Computed values

| crystal | space group | system | functional | remark | result | lab value |
|---|---|---|---|---|---|---|
| tetragonal GeO2Zn | P4mm | - | r2SCAN+rVV10 | - | density 4.919 g/cm³; mean distance to the nearest neighbour 1.994 Å; lattice constant a 3.705 Å; mean distance from the Ge site to its 4 nearest neighbours 2.068 Å | - |
| trigonal Si11Sn | P3m1 | - | DFT-PBEsol | - | density 2.812 g/cm³; mean distance to the nearest neighbour 2.375 Å; lattice constant a 3.884 Å; lattice constant c 19.33 Å; mean distance from the Sn site to its 4 nearest neighbours 2.519 Å | - |
| CaMnSe3 | I4/m | +1.5% biaxial strain in the (110) plane | DFT-PBE | not the ground state; doubtful: the cells may differ in a second way, such as a distortion that only some of them made, so their differences needn't come from the stated change | density 4.805 g/cm³; mean distance to the nearest neighbour 2.607 Å; shortest distance from Mn to its first shell of neighbours 2.390 Å; longest distance from Mn to its first shell of neighbours 2.450 Å; strain normal to the (110) plane -0.598 % | - |
| rhombohedral RbBiF6 (rubidium hexafluorobismuthate) | R-3 | - | DFT-r2SCAN | - | density 5.068 g/cm³; mean distance to the nearest neighbour 2.124 Å; lattice constant a 7.711 Å; lattice constant c 7.797 Å; mean distance from the Bi site to its 6 nearest neighbours 2.006 Å | a = 7.71, c = 7.89 Å (powder) |
| trigonal CrN2Ta | P3m1 | AFM, alternating (10-10) planes | DFT-PBEsol | - | density 9.665 g/cm³; mean distance to the nearest neighbour 1.946 Å | - |
| trigonal AsSbSi2Te5 | P3m1 | P3m1-ordered, unlike-pair fraction 10% | rev-vdW-DF2 | - | density 5.982 g/cm³; mean distance to the nearest neighbour 2.894 Å; lattice constant a 4.135 Å; lattice constant c 33.41 Å | - |
| rhombohedral Bi2Cu4Na | R-3m | - | DFT-PBEsol | - | density 8.333 g/cm³; mean distance to the nearest neighbour 2.643 Å; lattice constant a 4.221 Å; lattice constant c 26.94 Å; mean distance from the Cu site to its first shell of neighbours 2.770 Å | - |
| hexagonal COSc2 | P-6m2 | - | DFT-PBEsol | - | density 3.557 g/cm³; mean distance to the nearest neighbour 2.177 Å; lattice constant a 3.771 Å; lattice constant c 4.470 Å; mean distance from the Sc site to its 5 nearest neighbours 2.200 Å | - |